{"formula": "orthorhombic dibarium stannate", "sg": "Fddd, #70", "xc": "DFT-HSE06", "average volume per atom [Å^3/atom]": 20.2, "measured": "Ba2SnO4 (I4/mmm): volume 16.17 Å³/atom (diffraction)"}